Simulation summary

Calculations on PdCoSi4 (space group P4/mmm) with BLYP yield a density of states within about 0.2 eV of the Fermi energy of 0.211 states/eV per atom.
Calculations on La₂WTe₆ (space group R3̄) (at a pressure of 1.5 GPa) with DFT-PBE yield a volume of 30.3 Å3/atom.
Calculations on ordered Zn₀.₇₅Hg₀.₂₅Te (space group Amm2) (Imm2-ordered) with PBE+D4 yield a calculated VBM–CBM gap of 0.57 eV.
With PET-MAD-S 1.6 (machine-learned potential), we obtain for ordered Si₀.₅Ge₀.₅ (space group Pmna) (remark: without LO-TO splitting) a maximum zone-center phonon frequency (no LO-TO splitting) of 486 1/cm. In experiments on Si0.5Ge0.5 (diamond-type random alloy, Fd-3m), the highest zone-centre phonon is 490 cm⁻¹ (film, 300 K, Raman scattering).
Calculations on Ba₂ZrHfO₆ (space group P4/mmm) with DFT (LDA) yield a formation energy from the elements of -3.85 eV/atom.
Calculations on L12 NaPb₃ with PET-MAD-S 1.6 (machine-learned potential) yield a volume of 29.4 Å3/atom. In experiments on it, the volume is 29.13 Å³/atom (diffraction).
With DFT-r2SCAN, we obtain for B2 InRh (remark: without LO-TO splitting) a maximum zone-center phonon frequency (no LO-TO splitting) of 176 1/cm.
Calculations on hafnium diselenide (HfSe₂) (space group Pa3̄) with CHGNet 0.3.0+D3(BJ) (machine-learned potential) yield a bulk modulus B0 of 132 GPa.
Calculations on ordered CuI₀.₂₅Cl₀.₇₅ (space group P4̄3m) ((111)-plane biaxial strain: -3%) with GFN1-xTB (tight binding) yield a volume of 22.2 Å3/atom.
With PET-OMat-S (machine-learned potential), we obtain for VWSe₄ (space group P6̄m2) (remark: doubtful: it includes the strain energy of another functional's geometry) a formation energy from the elements of -0.61 eV/atom.
With PW91, we obtain for a nanosheet of GeSc₂SeTe₃ (remark: doubtful) a workfunction of 4.91 eV.
Calculations on V₂HfSi (space group Fm3̄m) with PET-OMat-S (machine-learned potential) yield a lowest ω_opt(Γ) (< 0 if imaginary) of 104.9 1/cm.
Calculations on copper(II) selenide (CuSe) (space group Fm3̄m) with DFT-PBEsol yield a density of states within about 0.2 eV of the Fermi energy of 0.491 states/eV per atom, a ⟨vF⟩ of 8.582 10⁵ m/s and a total energy with respect to the P63/mmc structure of 15.36 meV atom⁻¹.
With PBE+D3(BJ), we obtain for In₂AlAs₃ (space group I4̄m2) (remark: doubtful: the gap is so narrow that the bands may be inverted) an orientationally averaged effective hole mass (harmonic average) of 0.052 m_0.
Calculations on HgZn5Se6 (space group Pm) (-1% biaxial strain in the (001) plane) with HSE06@PBE yield a calculated VBM–CBM gap of 1.60 eV.
Calculations on TaCSi (space group P3₂12) with PET-OMat-S (machine-learned potential) yield a lowest ω_opt(Γ) (< 0 if imaginary) of -108.4 1/cm.
With vdW-DF-C09, we obtain for GeSb₂S₄ (space group R3m) (remark: without LO-TO splitting) a maximum zone-center phonon frequency (no LO-TO splitting) of 295 1/cm.
With PBEsol0, we obtain for NaAgSe (space group P4/nmm) a calculated VBM–CBM gap of 1.84 eV.
With EAM (force field), we obtain for FeCo2 (space group P-6m2) (+2.4% biaxial strain in the (0001) plane, other dimensions held) an E(ε) − E(0) of 14.00 meV atom⁻¹ and an average in-plane stress (tensile positive) of 7.838 GPa.
With DFT-PBE, we obtain for NbW₂Mo (space group P2/m) ((001)-plane biaxial strain: -1%) a density of states within about 0.2 eV of the Fermi energy of 0.422 states/eV per atom, a ⟨vF⟩ of 7.583 10⁵ m/s, an E(ε) − E(0) of 4.368 meV atom⁻¹ and an average in-plane stress (tensile positive) of -4.386 GPa.
With DFT-PBEsol, we obtain for Rb₄HCl₃ (space group Imma) a crystal density of 2.804 g/cm^3, an average nearest-neighbor distance of 3.135 angstrom, a cell parameter a of 6.453 angstrom, a unit-cell edge length b of 6.460 angstrom and a cell length c of 25.52 angstrom.
With SevenNet-0 (machine-learned potential), we obtain for Hf₃SiO₈ (space group P2/m) (at a pressure of 8 GPa) a volume of 11.1 Å3/atom.
With rigid-ion Morse (force field), we obtain for rhombohedral BaTiO3 (space group R3m) (+0.8% uniaxial strain along [0001]) (remark: doubtful) an E(ε) − E(0) of 0.766 meV atom⁻¹ and a σ_uniaxial (tensile > 0) of 2.416 GPa.
Calculations on GaIn₂BN₄ (space group Cm) (at a pressure of 4 GPa) with DFT-PBE yield an orientationally averaged effective hole mass (harmonic average) of 0.209 m_0.